Crystal & Space group & Case & Method & Remark & Result & lab value \\
\hline
bcc lithium & - & - & PET-OMat-S (machine-learned potential) & - & bulk modulus B_0 13 GPa & bulk modulus 12.1 GPa (bcc, single crystal, from stiffness constants) \\
In6PAs2Sb3 & Cm & +0.5% equibiaxial strain in (100) & MACE-MPA-0 (machine-learned potential) & - & atomic volume 27.1 Å^3/atom & - \\
HfTa2TiSi4 & Pmmm & P = 15 GPa & DFT (PBEsol) & - & unit-cell parameter a 3.526 Å; b-axis length 4.371 Å; c lattice constant 7.422 Å; calculated density 10.17 g/cc; average distance from each atom to its closest neighbor 2.541 Å; shortest bond length from Ta to its first coordination sphere 2.541 Å & - \\
TaWC & P3m1 & constrained to the HfWC lattice & revPBE & - & electronic DOS in a window of about ±0.2 eV centered on the Fermi energy 0.362 states/eV per atom; Fermi-surface average of v_F 6.542 10⁵ m/s & - \\
TaW & Cmmm & +3% uniaxial strain along [100], other dimensions held & PET-OMAD-S (machine-learned potential) & - & energy relative to the unstrained structure 13.66 meV/atom; uniaxial stress σ (positive in tension) 8.667 GPa & - \\
TaNbN2 & Imm2 & - & DFT (PBEsol) & - & lowest optical-branch frequency at the BZ center (negative for an imaginary mode) 196.5 1/cm & - \\
Ga2Al2P3As & Pm & +3.6% biaxial strain in the (100) plane & rSCAN & - & m_e* 0.12 m0 & - \\
rock-salt GeC & Fm-3m & - & TPSS & doubtful: it includes the strain energy of another functional's geometry & ΔE (vs. R-3m phase) 622.3 meV/atom & - \\
Ta2NbN3 & P3 & -2.4% uniaxial strain along [11-20], other dimensions held & r2SCAN meta-GGA & - & uniaxial stress σ (positive in tension) -13.74 GPa & - \\
InBiOTe & P4/nmm & constrained to the AgBiOTe lattice & DFT (PBEsol) & - & electronic DOS in a window of about ±0.2 eV centered on the Fermi energy 0.443 states/eV per atom & - \\
palladium diselenide & P6_3/mmc & P = 3 GPa & rSCAN & - & electronic DOS in a window of about ±0.2 eV centered on the Fermi energy 0.535 states/eV per atom & - \\
CsRb2Mn3F9 & P6_3/mmc & - & r2SCAN meta-GGA & - & maximum atom-resolved spin moment 4.600 μ_B & - \\
osbornite (titanium nitride) & - & +1.5% equibiaxial strain in (001) & MEAM (force field) & - & lowest optical-branch frequency at the BZ center (negative for an imaginary mode) 415.7 1/cm & - \\
K3NaS2O8 & P-3m1 & P = 2.5 GPa & DFT (PBEsol) & - & total (electronic + ionic) dielectric constant 7.1 & - \\
InAlO3 & Pm-3m & - & r2SCAN meta-GGA & - & electronic DOS in a window of about ±0.2 eV centered on the Fermi energy 0.184 states/eV per atom & - \\
Pb3C2Ge & P3m1 & P = 2 GPa & LAK & - & electronic DOS in a window of about ±0.2 eV centered on the Fermi energy 0.199 states/eV per atom & - \\
NbMo3O8 & C222 & - & SevenNet-l3i5 (machine-learned potential) & - & bulk modulus B_0 140 GPa & - \\
MgVPI & P4/mmm & - & DFT (PBE) & doubtful & electronic DOS in a window of about ±0.4 eV centered on the Fermi energy 0.642 states/eV per atom & - \\
Mg2ZnO3 & P-6m2 & -1% equibiaxial strain in (0001) & DFT (PBE) & - & directionally averaged hole effective mass (harmonic mean) 1.722 m0; energy relative to the unstrained structure 1.846 meV/atom; average in-plane normal stress (+ tensile, − compressive) -2.399 GPa & - \\
PtGa2 & I4/mcm & - & PET-MAD-S 1.6 (machine-learned potential) & - & formation energy per atom -0.50 eV atom⁻¹ & - \\
hexagonal cadmium selenide & - & - & PBEsol+D3(BJ) & - & stiffness matrix element C33 95.53 GPa; stiffness matrix element C44 11.92 GPa; ν_H 0.401; polycrystalline P-wave velocity 3.715 km/s; transverse elastic wave velocity in the polycrystal 1.509 km/s; Debye temperature from elastic constants 169.4 K & C33 83.6 GPa (single crystal, 298 K), C44 13.2 GPa, Poisson's ratio 0.37, longitudinal speed of sound 3.63 km/s, transverse speed of sound 1.622 km/s (polycrystal, 295 K, ultrasonic pulse-echo), Debye temperature 180 K \\
R-Nb2O5 & C2/m & -1% biaxial strain in the (001) plane & DFT-LDA & - & energy relative to the unstrained structure 3.617 meV/atom; average in-plane normal stress (+ tensile, − compressive) -4.296 GPa & - \\
In3AlGa2N6 & P31m & - & DFT (PBE) & - & formation energy per atom -0.27 eV atom⁻¹ & - \\
SnGeSSe & Pmc2_1 & +1% equibiaxial strain in (001) & HSE06@PBE & - & calculated band gap E_g 1.07 eV & - \\
CaFe3Cr4O12 & Im-3 & - & PBE+U & - & atomic volume 10.4 Å^3/atom & - \\
Mo4SeTe7 & P3m1 & - & DFT-LDA & - & directionally averaged hole effective mass (harmonic mean) 1.300 m0 & - \\
Sn4CuAu3 & P-3m1 & - & AM05 & - & atomic volume 21.7 Å^3/atom & - \\
CrMnO3 & R-3 & - & DFT (PBE) & - & calculated density 5.188 g/cc; average distance from each atom to its closest neighbor 1.977 Å; unit-cell parameter a 5.039 Å; c lattice constant 13.53 Å; avg. NN distance at the Mn site (3 neighbors) 1.977 Å & - \\
NbW3AlN5 & P3m1 & - & DFT (PBE) & - & formation energy per atom -0.40 eV atom⁻¹ & - \\
SnHf2SiO8 & Pmmm & - & SevenNet-l3i5 (machine-learned potential) & - & formation energy per atom -2.67 eV atom⁻¹ & - \\
Mn8Fe4B & Fd-3m & - & DFT (PBE) & - & net magnetization 0.76 μB per atom & - \\
Ti2SiGeO8 & Imm2 & - & HSE03 & - & calculated band gap E_g 2.91 eV & - \\